Simulation summary

Task: estimate the r2SCAN result for LuCu6Ta7O22 (C2) (temperature: 300).
Answer: lattice thermal conductivity in its best direction at 300 K by the Boltzmann equation in r2SCAN 2.19 W/(m K), mean lattice thermal conductivity with one isotope of each element at 300 K by the Boltzmann equation in r2SCAN 2.00 W/(m K), share of the heat-carrying phonons' scattering that is by four-phonon collisions at 300 K by the Boltzmann equation in r2SCAN 15.8 %, lattice thermal conductivity along a at 300 K by the Boltzmann equation in r2SCAN 2.18 W/(m K), lattice thermal conductivity along b at 300 K by the Boltzmann equation in r2SCAN 2.17 W/(m K) and lattice thermal conductivity along c at 300 K by the Boltzmann equation in r2SCAN 1.75 W/(m K)

Task: estimate the r2SCAN+rVV10 result for a Tl2PdAs4Se8(011) slab (P-1).
Answer: surface energy 0.20 J/m2

Task: estimate the r2SCAN result for Ca5SnGeTe3 (Amm2).
Answer: shear modulus 26 GPa and Young's modulus 65 GPa

Q: What does r2SCAN+U give for Cs2CdCoO4 (I-4)?
A: The largest atomic moment is 2.99 μB, the magnetisation is 0.00 T and the lead of parallel spins over the best other order is -24 meV per magnetic atom.

Task: estimate the r2SCAN+rVV10 result for KIn5Te6 (P-3m1).
Answer: net moment 0.00 μB/atom

Q: What does r2SCAN+rVV10 give for Cd2Ga4GeAs4Se4 (I-4m2)?
A: The energy of formation is -0.47 eV/atom.

Task: estimate the r2SCAN, intrinsic part, bands filled at 300 K result for PaSn2Ge (P4/mmm).
Answer: spin Hall conductivity in r2SCAN -393 ħ/e S/cm and spin Hall conductivity in r2SCAN with the spin along its own flow 86 ħ/e S/cm

Task: estimate the r2SCAN result for a PdZnAs(111) slab (F-43m).
Answer: surface energy 0.78 J/m2

Task: estimate the isotropic Eliashberg theory in r2SCAN result for Cs2Ag (P21/m) (spin-orbit: if heavy).
Answer: superconducting temperature by isotropic Eliashberg theory in r2SCAN, with any correction for spin-orbit coupling 0.0 K

Task: estimate the r2SCAN result for Ni3CuAl5 (R3m).
Answer: bulk modulus 147 GPa

Task: estimate the r2SCAN result for Mg3MoO6 (R3).
Answer: density 4.20 g/cm³, energy above competing phases 44 meV/atom and cohesive energy 5.42 eV/atom

Task: estimate the HSE06 result for beta-BBO.
Answer: volume 14.0 Å³/atom
As measured, it has a volume of 13.66 Å³/atom (163 K, diffraction).

Task: estimate the G₀W₀@HSE06, with spin-orbit coupling where it matters, at 300 K result for BaSrBiInO6 (P21) (start: HSE06, carriers: electrons).
Answer: density-of-states mass of the electrons by G0W0 0.36 mₑ

Task: estimate the r2SCAN+rVV10 result for Ag2CdP8 (P21/c) (temperature: 300).
Answer: lattice thermal conductivity along c at 300 K by the Boltzmann equation in r2SCAN 1.20 W/(m K)

Q: What does r2SCAN give for SiC7 (P-43m)?
A: The density is 3.40 g/cm³, the energy above competing phases is 592 meV/atom and the cohesive energy is 6.73 eV/atom.

Task: estimate the r2SCAN+U result for Zn2FeF6 (C2/m).
Answer: bulk modulus 59 GPa

Task: estimate the r2SCAN result for Zr3B2N2 (P-6m2).
Answer: bulk modulus 252 GPa

Q: What does r2SCAN with the coupling to phonons give for LiLaMg2 (Cmcm)?
A: The Sommerfeld coefficient γ in r2SCAN is 9.53 mJ/(mol K²).

Q: What does r2SCAN give for a CsKTiMoN4(012) slab (Pca21) (remark: may be polar)?
A: The surface energy is 0.98 J/m2.

Task: estimate the r2SCAN+rVV10 result for PbSn2TeSe2 (Pnma).
Answer: volume 29.4 Å³/atom

Q: What does r2SCAN, from the Fermi surface give for La2Co3Al9 (Cmcm)?
A: The mean plasma frequency is 2.12 eV.

Task: estimate the r2SCAN+U result for SrHfV2O8 (C2/c).
Answer: volume 15.2 Å³/atom

Q: What does HSE06 give for Mg2Zn7V6O24 (I-4)?
A: The energy of formation is -2.15 eV/atom.

Q: What does r2SCAN with spin-orbit coupling, by independent particles and with the shift to HSE06's gap, at long wavelengths give for Ga5As5H5IBr4 (Cm) (gap: HSE06, wavelength: 589, thickness: 500)?
A: The long-wave refractive index by independent particles with spin-orbit coupling is 2.39 and the long-wave birefringence by independent particles with spin-orbit coupling is 0.250.